Calculated properties

1. Ge3 Hf1 Pt2 (Pm): PET-OMat-S (machine-learned potential) (remark: doubtful: it relaxed to a cell whose proportions differ from the given one's by over 8%) heat of formation -0.35 eV per atom
2. Li3 Na1 Se6 Zr2 (C2): GW (G₀W₀@r2SCAN) calculated bandgap energy 2.14 eV
3. tantalum(III) nitride (P-62m), -1.6% biaxial strain in the (0001) plane: r²SCAN minimum optical phonon frequency ω_min at the Γ point (imaginary modes negative) 151.9 cm⁻¹
4. Pt1 Ta1 Zr1 (P4/nmm): PET-OMat-S (machine-learned potential) C44 61.87 GPa, polycrystalline Poisson's ratio ν (Hill average) 0.377, longitudinal acoustic velocity (polycrystalline average) 3.877 km s⁻¹, shear sound speed (polycrystalline) 1.723 km s⁻¹, Debye temperature from elastic constants 216.4 K
5. F1 Mn1 Se1 (P3m1): r2SCAN+rVV10 average volume per atom 17.5 Å^3/atom
6. VNiGa (I4mm): MACE-MPA-0 (machine-learned potential) heat of formation -0.26 eV per atom
7. Ca3 S1 Se2 (Immm): PBEsol heat of formation -2.09 eV per atom
8. ordered AlAs0.5P0.5 (R3m): PET-OMat-S (machine-learned potential) Voigt–Reuss–Hill shear modulus 42.48 GPa, VRH Young's modulus 107.0 GPa, C11 138.1 GPa, C12 46.22 GPa, C13 37.01 GPa, C33 149.5 GPa
9. Bi1 F6 Fr2 Rb1 (Fm-3m): PBEsol electron band mass 1.06 m_e
10. Hf3 In1 Ir6 Mg2 (Immm): PBEsol average DOS within approximately ±0.4 eV of the Fermi level 0.266 states/eV per atom
11. SrHfPdAs2 (I-4m2): PET-OMat-S (machine-learned potential) C44 7.95 GPa, polycrystalline Poisson's ratio ν (Hill average) 0.384, longitudinal acoustic velocity (polycrystalline average) 3.275 km s⁻¹, shear sound speed (polycrystalline) 1.420 km s⁻¹, Debye temperature from elastic constants 167.4 K
12. Au1 Na1 Se2 (C2/m): PBEsol average volume per atom 25.8 Å^3/atom [lab value: Au1 Na1 Se2 (P21/c): volume 23.74 Å³/atom (diffraction)]